crystal	space group	system	functional	remark	theoretical electronic band gap [eV]	measured
Au2InSn	P4/mmm, No. 123	-	r2SCAN	-	0.00	-
C16H16N2S4	P-1, No. 2	-	DD-RSH-CAM	-	4.48	-
KH2PO3Se	Cm, No. 8	+2.4% shear deformation between [100] and [010]	HSE06@PBE	-	5.11	-
Sc3NiGa3Ge2	P-62m, No. 189	-	HSE12s	-	0.00	-
Cs3K2AuAs2	R-3m	-	DD-PBE0	-	1.50	-
Sr2Cr2O5	Pmmm, No. 47	nonmagnetic calculation	revTPSS	-	0.00	-
C15 NbCo2	Fd-3m	-3.6% uniaxial strain along [111]	PBEsol	-	0.00	unstrained NbCo2 (MgCu2 type, Fd-3m): band gap 0 eV (a metal, no gap)
SnMoSSe3	Pm, No. 6	-	r²SCAN-L	-	0.00	-
Fe4P5O13	P-1	-	HSE06	not the ground state; doubtful: the cells may be in different spin or electronic states, so their differences needn't come from the stated change	0.59	-
Mg6TiO8	Fm-3m, No. 225	-1% uniaxial strain parallel to [001]	CAM-B3LYP	-	8.78	-
C18H10S4	P-1, No. 2	-	HSE06+D3	-	1.70	-
C10H10Br6IN2P	C2/m	-	GW (G0W0 from r²SCAN)	-	3.04	-
Cd3Be2Se4Te	R3m, No. 160	+2% uniaxial strain parallel to [0001]	HSE06	-	0.69	-
Hf2ZrSe3Te3	P3m1, No. 156	in the unit cell of Hf2TiSe3Te3	MS1	-	0.00	-
CS2	P42/mnm	+2.25% biaxial strain in the (001) plane	HSE06+D3	-	4.16	-
C5H11NO2	P21/c	at 6 GPa	rVV10	-	5.51	-
Hg2TlAlCl4	Cm, No. 8	-	AM05	doubtful: it relaxed to a cell whose proportions differ from the given one's by over 8%	1.18	-
MnO	Cm, No. 8	at p = 8 GPa	B1WC	-	1.62	MnO (manganosite, Fm-3m) at ambient pressure: band gap 3.6 eV
Mo3WO12	Cm, No. 8	-	LC-ωPBE	-	8.32	-
Li2YScTe4	P2/m, No. 10	-	PBE0	-	1.92	-
BaSbO3	C2/m, No. 12	ε = +2.25% along [001], all other strain components zero	HSE06	doubtful: the k-points may have missed a band edge, or a crossing of bands	1.57	unstrained BaSbO3 (breathing-distorted cubic perovskite, Fm-3m): smallest direct gap 2.54 eV (powder, 300 K, diffuse reflectance spectroscopy)
Ni3Mo2Al	P4/mmm	-	HSE06	-	0.00	-
AlB4N5	I-4, No. 82	-	r2SCAN	-	4.51	-
CuAg3Cd2Ge2S4Se4	C2, No. 5	-	WC	-	0.00	-